* triclinic CuAgGeS3 [P1]: BEEF-vdW calculated VBM–CBM gap 0.00 eV
* BaGa2Al4, thin film exposing the (110) face, thickness ≈ 9 Å, indices referred to the ordered cell: MS-B86bl calculated VBM–CBM gap 0.00 eV
* (001) cubic Ta3Al2C surface [P4132], 7.0 Å thick: HISS calculated VBM–CBM gap 0.00 eV
* Mg4Au2In [R-3m]: r2SCAN-L calculated VBM–CBM gap 0.00 eV
* (001) alpha-cristobalite germanium(IV) oxide surface [P41212], 10.8 Å thick: HSE06 hybrid DFT calculated VBM–CBM gap 3.94 eV; vs expt.: bulk GeO2 (rutile, P42/mnm): band gap 4.68 eV (10 K, optical absorption)
* (100) orthorhombic Si2CSn surface [Fmm2], 9.2 Å thick: HSE06 hybrid DFT calculated VBM–CBM gap 1.20 eV
* Ti3In, (001) film, about 10 Å thick ({10-10} on the underlying hexagonal axes), with Ga for the outermost In: HSE06 hybrid DFT calculated VBM–CBM gap 0.00 eV
* tetragonal La5Ag3 [P4/mmm]: DFT (PBEsol) calculated VBM–CBM gap 0.00 eV
* hexagonal Ba3As2Bi [P-62m]: DFT (PBEsol) calculated VBM–CBM gap 0.00 eV
* monoclinic MgCdI4 [P2/m]: HSE06+D3 calculated VBM–CBM gap 3.04 eV
* (100) tetragonal LiFeCl4 surface [I-4], 11.1 Å thick: DFT-LDA calculated VBM–CBM gap 0.66 eV
* tetragonal Hf2Fe2IrRhIn2 [P-4m2]: HSE06 hybrid DFT (remark: doubtful) calculated VBM–CBM gap 0.51 eV